crystal  symmetry  functional  result  lab value
monoclinic ZnBiO2I  P21/m, no. 11  HSE06  calculated minimum direct band gap 3.57 eV; calculated E_gap with SO coupling 2.76 eV; calculated SOC-corrected minimum direct gap 2.92 eV  -
tetragonal RaCuFeCmO5  P4mm, no. 99  HSE06  calculated minimum direct band gap 2.84 eV  -
K2NiF4-type rubidium tetrafluorozincate  I4/mmm, no. 139  HSE06  calculated minimum direct band gap 7.95 eV; calculated E_gap with SO coupling 6.80 eV  -
tetragonal manganese metasilicate  I41/a, no. 88  HSE06  calculated minimum direct band gap 4.18 eV  -
monoclinic Ba4AsPCl2  P2/m, no. 10  HSE06  calculated minimum direct band gap 1.71 eV; calculated E_gap with SO coupling 1.69 eV  -
Li2PbThCl8  P-1  HSE06  calculated minimum direct band gap 5.11 eV; calculated E_gap with SO coupling 4.39 eV; calculated SOC-corrected minimum direct gap 4.43 eV  -
Ra2ThS6  P42/nmc  r2SCAN+rVV10  calculated minimum direct band gap 1.69 eV; calculated E_gap with SO coupling 1.66 eV  -
tetragonal MoWBiNaO8  I-4, no. 82  HSE06  calculated minimum direct band gap 4.28 eV; calculated E_gap with SO coupling 3.35 eV; calculated SOC-corrected minimum direct gap 3.88 eV  MoWBiNaO8 (alloy, I41/a): band gap = 3.24 eV (optical absorption)